{"compound": "AgBiSeS", "space_group": "Cmc21", "method": "r2SCAN+D4", "calculated smallest valence-to-conduction band separation at the same k-point [eV]": 1.51}
{"compound": "KI", "space_group": "P63/mmc", "measured": "KI (rocksalt, Fm-3m): band gap 6.0 eV", "method": "DFT-r2SCAN", "calculated smallest valence-to-conduction band separation at the same k-point [eV]": 4.35}
{"compound": "Pr3Ga5O12", "space_group": "Pm", "method": "DFT-HSE06", "remark": "4f levels left out", "calculated smallest valence-to-conduction band separation at the same k-point [eV]": 4.54, "calculated energy gap including spin-orbit interaction [eV]": 4.52}
{"compound": "LiBiO2", "space_group": "Ibam", "method": "DFT-HSE06", "calculated smallest valence-to-conduction band separation at the same k-point [eV]": 3.26}
{"compound": "NdZnSbO", "space_group": "P4/nmm", "method": "DFT-HSE06", "remark": "4f levels left out", "calculated smallest valence-to-conduction band separation at the same k-point [eV]": 0.86}
{"compound": "CsHfF5", "space_group": "P4/mmm", "method": "DFT-HSE06", "calculated smallest valence-to-conduction band separation at the same k-point [eV]": 8.71}
{"compound": "SnWO4", "space_group": "Cc", "measured": "SnWO4 (β, P213): optical gap 2.91 eV (powder, microcubes)", "method": "DFT-HSE06", "calculated smallest valence-to-conduction band separation at the same k-point [eV]": 3.33}
{"compound": "YZnAsO", "space_group": "P4/nmm", "measured": "band gap 1.9 eV (optical)", "method": "DFT-HSE06", "calculated smallest valence-to-conduction band separation at the same k-point [eV]": 1.81, "D_calc [g cm⁻³]": 5.88, "decomposition energy (negative if stable) [meV atom⁻¹]": -15}